Simulation summary

We ran DFT-PBEsol on the Cu-Al compound CuAl3 [I4/mmm, No. 139] (remark: without LO-TO splitting) and found that its top zone-centre optical mode is 344 cm-1.
When Cu2O [Pn-3m] is calculated with PBE+D3(BJ) (remark: without LO-TO splitting), the top zone-centre optical mode is 639 cm-1. Experimentally, Cu2O (Pn-3m) has a highest zone-centre phonon of 605 cm⁻¹ (cuprite, single crystal, infrared reflectance with Kramers-Kronig transformation).
When NiAs-type PtSn is calculated with PET-OMAD-S (machine-learned potential) (remark: without LO-TO splitting), the top zone-centre optical mode is 187 cm-1.
We ran DFT-PBEsol on the gallium arsenide GaAs (+1.5% (111) biaxial strain) (remark: without LO-TO splitting) and found that its top zone-centre optical mode is 264 cm-1. When unstrained GaAs (F-43m) is measured, the highest zone-centre phonon is 268.2 cm⁻¹ (far-infrared ellipsometry).